Simulation summary

We ran MACE-MPA-0 (machine-learned potential) on tetragonal Ir2Ni4Al2C (space group P4/mmm, tetragonal) and found that its volume is 11.8 Å³ per atom.

When Rh4Co5Ni (space group P-6m2) is calculated with PET-OMat-S (machine-learned potential) (remark: without LO-TO splitting), the top optical phonon is 280 cm⁻¹.

When triclinic Nb2O5 (diniobium pentoxide) (space group P-1, triclinic) (pressurized to 16 GPa) is calculated with PET-OMAD-S+D3(BJ) (machine-learned potential), the volume is 10.1 Å³ per atom. When Nb2O5 (C2/c) at ambient pressure is measured, the volume is 11.91 Å³/atom (diffraction).

We ran r2SCAN meta-GGA on LiGaS2 (space group P-4m2) and found that its energy relative to the I-42d order is 20.26 meV/atom.

When B2 RhAl (space group Pm-3m) (-1% biaxial strain in the (110) plane) is calculated with DFT (PBEsol), the density of states within about 0.2 eV of the Fermi level is 0.301 states/eV per atom, the mean Fermi velocity is 5.326 10⁵ m/s, the energy relative to the unstrained cell is 3.399 meV/atom and the mean in-plane stress, positive in tension is -4.104 GPa.

We ran AM05 on tetragonal Zr3Ni4Sb2As2 (space group I-42m, tetragonal) (remark: doubtful: it includes the strain energy of another functional's geometry) and found that its energy of formation is -0.63 eV per atom.

We ran SevenNet-l3i5+D3(BJ) (machine-learned potential) on KGdSeS (space group P2/m) and found that its energy of formation is -1.92 eV per atom.

When trigonal IrPt4Ag3 (space group P3m1, trigonal) (+1% (0001) biaxial strain) is calculated with DFT (PBEsol) (remark: doubtful), the net moment is 0.03 μB per atom.

We ran r2SCAN+D3(BJ) on C4H10N4Se2 (space group P21/c) and found that its hole mass (harmonic mean over directions) is 1.370 m_e.

When Al2SiSe (space group I-42d) (at 4 GPa) is calculated with GW (G₀W₀@HSE06), the computed smallest direct gap is 2.099 eV.

We ran rVV10 on triclinic C8H20Cu2I2N4S4 (space group P-1, triclinic) (-0.75% (010) biaxial strain) and found that its energy relative to the unstrained cell is 0.077 meV/atom and its mean in-plane stress, positive in tension is -0.145 GPa.

We ran DFT (PBEsol) on rhombohedral HfZr7C4O (space group R3m, rhombohedral) and found that its energy of formation is -1.12 eV per atom.